DFT results

compound & symmetry & case & lab value & method & remark & result \\
\hline
tetragonal BaTiO$_{3}$ & - & +2% biaxial strain parallel to (001), zero out-of-plane strain & unstrained BaTiO3 (P4mm): electronic permittivity 5.76 (square of refractive index), refractive index 2.4 (average); unstrained BaTiO3 (tetragonal, P4mm): size of the birefringence 0.055 (single crystal, at 589 nm, 298 K, optically negative, nc < na) & DFT-PBEsol & - & lowest optical phonon at the zone centre (negative if imaginary) -224.2 cm⁻¹; mean electronic relative permittivity 6.264; long-wavelength refractive index (mean over directions) 2.503; birefringence (extraordinary less ordinary index) -0.139 \\
trigonal InAl$_{5}$N$_{5}$As & P3m1, No. 156 & - & - & DFT-r2SCAN & - & calculated band gap 0.00 eV \\
hexagonal Mg$_{2}$Pd$_{3}$O$_{8}$ & P6$_{3}$mc, No. 186 & sheared by +3.38% between the [1-100] and [0001] axes & - & DFT-PBEsol & doubtful: the k-points may have missed a band edge, or a crossing of bands & hole mass (harmonic mean over directions) 4.357 m_e \\
hcp Ag & P6$_{3}$/mmc, No. 194 & +3% equibiaxial strain in (0001) & - & PBE+D3(BJ) & - & lowest optical phonon at the zone centre (negative if imaginary) 80.07 cm⁻¹ \\
LiPbH3 & Pm-3m & on the lattice of LiBaH3 & - & DFT-PBEsol & - & bulk modulus 26 GPa \\
rhombohedral K$_{6}$NbPSe$_{8}$ & R3, No. 146 & - & - & DFT-PBE & - & electron effective mass 0.52 electron masses \\
rhombohedral ordered PbSe$_{0.5}$Te$_{0.5}$ & R-3m, No. 166 & P = 0.5 GPa & - & DFT-PBEsol & - & change in volume -0.992 % \\
sillimanite (Al$_{2}$SiO$_{5}$) & - & +3% equibiaxial strain in (100) & - & SevenNet-0 (machine-learned potential) & - & energy relative to the unstrained cell 16.71 meV/atom; mean in-plane stress, positive in tension 8.157 GPa \\
trigonal Cd$_{2}$OTe & P3m1, No. 156 & - & - & DFT-PBE & - & density of states within about 0.2 eV of the Fermi level 0.254 states/eV per atom \\
NbMoS$_{4}$ & - & two-dimensional (2D) nanosheet & - & optB86b-vdW & - & density of states within about 0.2 eV of the Fermi level 0.489 states/eV per atom \\
calcite CaCO$_{3}$ & - & sheared by +0.75% between the [1-100] and [0001] axes & - & LAK & - & calculated smallest direct gap 5.943 eV \\
rhombohedral SnTe & - & - & SnTe (Fm-3m): volume 31.45 Å³/atom (diffraction) & PET-MAD-S 1.6 (machine-learned potential) & - & volume 32.6 Å³ per atom \\
monoclinic ordered PbS$_{0.875}$Se$_{0.125}$ & P2/m, No. 10 & - & - & CHGNet 0.3.0 (machine-learned potential) & - & volume 27.6 Å³ per atom \\
tetragonal MoCrNi$_{2}$ & P4/mmm, No. 123 & +2.4% equibiaxial strain in (001) & - & PBEsol+SOC & doubtful & density of states within about 0.2 eV of the Fermi level 1.242 states/eV per atom; mean Fermi velocity 2.879 10⁵ m/s \\
rhombohedral ordered Ga$_{0.5}$Al$_{0.5}$Sb & R3m, No. 160 & - & - & DFT-PBEsol & - & lattice constant a 4.337 Å; lattice constant c 21.25 Å; density 4.897 g/cm³; mean distance to the nearest neighbour 2.652 Å \\
MgZn2O3 & P3m1 & -2% biaxial strain in the (0001) plane & - & DFT-PBEsol & - & volume 11.6 Å³ per atom \\